Computed values

DFT-r2SCAN predicts that silver aluminum telluride in Fdd2 has a V/N of 31 A^3/atom. Experiment gives AgAlTe2 (I-42d) a volume of 29.31 Å³/atom (diffraction).

SevenNet-l3i5 (machine-learned potential) predicts that HfZr3O8 in C2/m has a V/N of 13 A^3/atom.

DFT-PBE predicts that Hf2Ta3C5 in I4/mmm has a V/N of 12 A^3/atom.

GFN1-xTB (tight binding) gives ordered In0.6Ga0.4P in Imm2 a V/N of 24 A^3/atom.

DFT-PBEsol gives AgNbO3 in P4/mbm a V/N of 12 A^3/atom. In the lab, AgNbO3 (Pbcm) shows a volume of 12.15 Å³/atom (292 K, diffraction).

WC gives Be3LaYAs4 in P-6m2 a V/N of 22 A^3/atom.

PET-OMat-S (machine-learned potential) gives zirconium monogermanide in Pnma a V/N of 19 A^3/atom.

DFT-r2SCAN gives NaTh3 in Pm-3m a V/N of 32 A^3/atom.